DFT results

When neutral interstitial H (H$_\text{i}$) in GaAlP$_2$ [P$\bar{4}$m2] (32-atom cell, from the pure elements) is calculated with DFT (PBE) (remark: doubtful: it includes the strain energy of another functional's geometry), the ΔE$_f$ is 2.0 eV.

When a sheet of CdAsO3 is calculated with PBE+SOC, the electron affinity χ is 6.1 eV.

When the neutral S vacancy (V$_\text{S}$) in TaSSe [P6$_3$mc] (24-atom cell, from the pure elements) is calculated with DFT-LDA (remark: doubtful: it includes the strain energy of another functional's geometry), the ΔE$_f$ is 3.1 eV.

When Sb substituting for Se (site 2 of 4) in WSSe [P3m1] (1 in 12) is calculated with DFT (PBEsol) (remark: doubtful: the moment doesn't fit the electron count, so bands are partly filled on this k-mesh), the computed largest eigenvalue gap in the neighborhood of the Fermi level is 0.306 eV and the computed energy of the lowest unoccupied state relative to the highest occupied state is 0.000 eV. When WSSe (P3m1) is measured, the optical gap is 1.9 eV (film, 1 layer, 0 K, photoluminescence).